Calculated properties

r²SCAN run on ZrTi3Si2Ge2 [Pm], -1.5% biaxial strain in the (001) plane, other dimensions held finished: electronic density of states near the Fermi level (within about 0.2 eV) = 0.348 states/eV per atom, ΔE vs. the undeformed cell = 8.419 meV/atom, ⟨σ∥⟩ (tension positive) = -5.566 GPa
PBE run on trigonal Zn3SSeTe [P3m1] finished: V/N = 24.3 Å³ per atom
PBE run on HfCoNiSi2 [I-4m2], -1.5% biaxial strain in the (100) plane finished: electronic density of states near the Fermi level (within about 0.2 eV) = 0.527 states/eV per atom, near-EF spin polarization = 2.20 %, highest spin moment of any atom = 0.570 Bohr magnetons
PBE+D3(BJ) run on In3AlB2P6 [Cm] finished: computed lowest direct band-gap energy E_dir = 0.575 eV
PBE run on cubic platinum monosilicide [Pm-3m] finished: electronic density of states near the Fermi level (within about 0.2 eV) = 0.353 states/eV per atom, avg. Fermi velocity vF = 9.228 10⁵ m/s, structural energy difference relative to the Pnma form = 457.8 meV/atom
SCAN run on bismuth trisulfide, freestanding sheet finished: directional harmonic mean hole mass ⟨1/mh*⟩⁻¹ = 1.350 mₑ
r²SCAN run on Ni2AuAgF7 [Imma] finished: magnetic moment = 0.03 μB per atom
PET-OMAD-S+D3(BJ) (machine-learned potential) run on Cd2ZnTe3 [I-4m2] finished: V/N = 30.9 Å³ per atom
PBEsol run on tetragonal mercury(II) fluoride [P42/mnm] (remark: doubtful) finished: V/N = 17.1 Å³ per atom; vs experiment: HgF2 (Fm-3m): volume 14.17 Å³/atom (diffraction)
LDA run on β-gallium monosulfide [P63/mmc], +3% biaxial strain in the (0001) plane finished: ΔE vs. the undeformed cell = 16.30 meV/atom, ⟨σ∥⟩ (tension positive) = 4.002 GPa
PBE run on orthorhombic IrPtO4 [Pmmm], -1% biaxial strain in the (001) plane finished: V/N = 11.0 Å³ per atom
HSE06@PBE run on trigonal Ga4TeSe2S [P3m1], P3m1 order with 12% unlike pairs finished: computed energy gap = 1.05 eV